Simulation summary

We ran GW (G₀W₀@PBE) on 4H-SnS2 and found that its theoretical VBM–CBM gap is 1.92 eV. As measured, it has a band gap of 2.22 eV (4-layer polytype, optical absorption). We ran HSE06@PBE on cubic CsSnBr3 [Pm-3m] and found that its theoretical VBM–CBM gap is 0.89 eV.